Calculated properties

compound; symmetry; system; functional; remark; computed VBM–CBM gap [eV]; measured
AlGaPSb; P222_1, no. 17; -; r²SCAN; -; 0.75; -
GeO12Si4Sn; C2, no. 5; -1.6% equibiaxial strain in (001); HSE06@PBE; -; 5.60; -
NbW2S6; -; sheet; DFT-LDA; -; 0.00; -
AlAs2Ga2P; P3m1, no. 156; -; SCAN; -; 1.11; -
Si3CGe2; P3m1; at 8 GPa; TPSS; -; 0.00; -
Al2As2InSb; Imm2, no. 44; uniaxial strain ∥ [010]: -0.8%; DFT-LDA; -; 0.66; -
MgO3Pb; R3c, no. 161; -; GW (G₀W₀@PBE); -; 1.76; -
Ge3Si; R-3m, no. 166; under +4.5% shear between [11-20] and [1-100]; HSE03; -; 0.32; -
Zr3GeO8; I-42m; -; PW91; -; 4.05; -
Fe3Ni2; C2/m; -; r²SCAN; -; 0.00; -
MoZn7; Fm-3m, no. 225; -; revTPSS; -; 0.00; -
3R-WS2; R3m; -; GW (G₀W₀@PBE); -; 1.28; optical gap 2.07 eV (3R)
CuKO; P6_3/mmc, no. 194; -; DFT-LDA; -; 0.00; -
epsilon-Fe; -; +2.25% equibiaxial strain in (10-10); GGA-PBEsol; doubtful; 0.00; unstrained Fe (Im-3m): band gap 0 eV (a metal, no gap)
LuO4Ta; P-4m2, no. 115; -; HSE06@PBE; -; 4.60; -
Al5InN5P; P3m1, no. 156; -; GGA-PBEsol; -; 0.00; -